formula & space group & case & theory & remark & result & measured \\
\hline
In$_2$Ga$_2$N$_3$As(11$\bar{2}$0) slab & R3m, #160 & 3.5 Å thick layer & r²SCAN+D3(BJ)-ATM & - & ionization potential (IP) 5.65 eV & - \\
Co$_5$Si(101) slab & P4/mmm, #123 & 7.4 Å thick layer & LDA & - & DOS within ~0.2 eV of E$_F$ 1.129 states/eV per atom; spin polarization near E$_F$ -56.31 %; maximum site-projected spin moment 1.823 Bohr magnetons & - \\
MnFe$_2$Co$_3$(100) slab & Cmmm, #65 & 8.3 Å thick layer & LDA & - & net magnetization 2.27 μB per atom & - \\
Ag$_2$MnF$_5$ & C2/c, #15 & - & LDA & - & maximum site-projected spin moment 3.820 Bohr magnetons & - \\
WMo$_3$Se$_5$Te$_3$ & Pm, #6 & neutral Se-on-Te antisite defect (site 3 of 3), 24 atoms per supercell & HSE06 & - & calculated widest band gap in the vicinity of the Fermi level 1.254 eV; calculated energy gap between occupied and unoccupied states 1.254 eV & - \\
Cr$_3$Co & - & (001) film, approx. thickness: 8 Å, orientation: {110} (parent cubic basis), substitution: Cu for outermost Co & PBEsol & doubtful & net magnetization 0.66 μB per atom & - \\
CsAgZrF$_6$ & P312, #149 & neutral interstitial O, 27 atoms per supercell & r²SCAN+rVV10 & - & M$_{tot}$ per cell 2 Bohr magnetons; maximum site-projected spin moment 1.094 Bohr magnetons & - \\
Ti$_2$Nb$_3$N$_5$ & C2/m, #12 & - & HSE06 & - & DOS within ~0.2 eV of E$_F$ 0.346 states/eV per atom & - \\
Pt$_5$P$_2$(001) slab & C2/c, #15 & 7.3 Å thick layer & PET-OMAD-S (machine-learned potential) & - & E$_{surf}$ 1.59 J/m^2 & - \\
TaZn$_2$ & P6$_3$/mmc, #194 & Li substitutional on Zn (6-fold site), 1-in-24 replacement & PBEsol & - & DOS within ~0.4 eV of E$_F$ 0.678 states/eV per atom & - \\
UNi$_4$In & F$\bar{4}$3m, #216 & - & LDA & doubtful & maximum site-projected spin moment 0.001 Bohr magnetons & - \\
Cs2K2HgSb2 & R-3m & (11-20) surface, 12.2 Å film & r2SCAN & - & ionization potential (IP) 2.80 eV & - \\
NbSn$_2$(101) slab & I4/mcm, #140 & 4.3 Å thick layer & LDA & - & WF 4.39 eV & - \\
Al2O3 & P21/c & - & evGW0@r²SCAN & - & calculated widest band gap in the vicinity of the Fermi level 7.344 eV; calculated energy gap between occupied and unoccupied states 7.344 eV & Al2O3 (R-3c): band gap 9.57 eV (at an unstated temperature, by vacuum ultraviolet spectroscopy) \\
tetragonal zircon BiVO$_4$ & - & Ga substitutional on vanadium, 1-in-6 replacement & MS2 & - & calculated widest band gap in the vicinity of the Fermi level 2.351 eV; calculated energy gap between occupied and unoccupied states 0.000 eV & - \\
ZrSiO$_4$ & I4$_1$/amd, #141 & Ni substitutional on Zr, 1-in-6 replacement & PBEsol & doubtful: the moment doesn't fit the electron count, so bands are partly filled on this k-mesh & M$_{tot}$ per cell 3.11 Bohr magnetons; maximum site-projected spin moment 1.577 Bohr magnetons & - \\